C12H7Cl3 (Cc): theory against experiment

Volume. Calculations give 11.59 Å³/atom with r2SCAN+rVV10. In the lab it is 12.11 Å³/atom (173 K, diffraction).